crystal & space group & case & observed & method & remark & result \\
\hline
CaMg$_2$As$_2$ (calcium magnesium arsenide) & P$\bar{3}$m1, trigonal & - & volume 23.26 Å³/atom (diffraction) & DFT-PBEsol & - & cell volume per atom 22.9 Å³ per atom \\
MgAg2SnTe4 & I-4 & - & - & DFT-PBEsol & - & lowest zone-center optical phonon frequency (negative if imaginary) 27.77 1/cm; average lattice thermal conductivity at room temperature 1.525 W/(m·K); lattice contribution to the thermal conductivity normal to the c axis at room temperature 1.536 W/(m·K); c-axis lattice thermal conductivity at room temperature 1.503 W/(m·K); Tr(κ$_L$)/3 at room temperature with zero isotopic mass variance 1.532 W/(m·K) \\
ScAl$_2$GaN$_4$ (scandium aluminum gallium nitride) & Pmm2, orthorhombic & in the YAl$_2$GaN$_4$ lattice & - & DFT-HSE06 & - & calculated band gap 3.75 eV \\
ordered Hf$_{0.75}$Zr$_{0.25}$O$_2$ & P$\bar{4}$3m, cubic & - & - & DFT-PBEsol & doubtful: two programs disagree under PBEsol & lowest zone-center optical phonon frequency (negative if imaginary) -122.6 1/cm \\
Sc-Cu-Ga compound ScCu$_2$Ga & P4/mmm, tetragonal & - & - & HSE12 & - & calculated band gap 0.00 eV \\
Eu-Ca-Zn compound EuCa$_3$Zn$_2$ & P4mm, tetragonal & - & - & PBEsol+U+SOC & - & net magnetic moment μ 1.21 μ_B/atom \\
SiP (silicon phosphide) & R$\bar{3}$m, rhombohedral & pressurized to 1.5 GPa & SiP (Cmc21) at ambient pressure: density 2.4 g/cm³ (powder) & r²SCAN+D3(BJ) & - & lattice parameter a 3.498 Å; c-axis length 22.01 Å; density 2.523 g/cm^3; mean nearest-neighbour distance 2.246 Å; shortest bond length from P to its first coordination sphere 2.246 Å; longest P bond length in the first coordination shell 2.246 Å \\
CeZrPd$_2$Sb$_2$ (cerium zirconium palladium antimonide) & C2/m, monoclinic & - & - & DFT-PBEsol & - & net magnetic moment μ 0.00 μ_B/atom \\